Simulation summary

As measured, unstrained Ag3Sn (Pmmn) has a volume of 18.49 Å³/atom (diffraction).
Task: estimate the PBE result for ε-Ag3Sn (uniaxially strained by +1.5% along [100]).
Answer: volume 19.5 Å³/atom

Task: estimate the Stillinger-Weber (force field) result for ordered Cd0.5Zn0.5S (#8).
Answer: volume 22.2 Å³/atom

Task: estimate the LDA result for ordered Ge0.25Si0.75 (#31) ((001) biaxial strain, ε = +0.75%).
Answer: volume 20.3 Å³/atom

Task: estimate the LDA result for In6N2As3Sb (#156).
Answer: volume 23.7 Å³/atom

Task: estimate the PBE result for Fe6PtGe (P4/mmm).
Answer: volume 12.5 Å³/atom

In experiments on unstrained SnO2 (P42/mnm), the volume is 11.91 Å³/atom (diffraction).
Q: What does revPBE+D3(BJ) give for anatase-type SnO2 ((001) biaxial strain, ε = -1.2%)?
A: The volume is 13.8 Å³/atom.

When unstrained ZnS (F-43m) is measured, the volume is 19.84 Å³/atom (diffraction).
Q: What does r²SCAN give for zinc-blende ZnS (#216) ((001) biaxial strain, ε = -3.6%)?
A: The volume is 18.9 Å³/atom.

Experiment gives Ag2S (P21/c) a volume of 18.90 Å³/atom (diffraction).
Q: What does LDA give for Ag2S (Cmcm)?
A: The volume is 18.3 Å³/atom.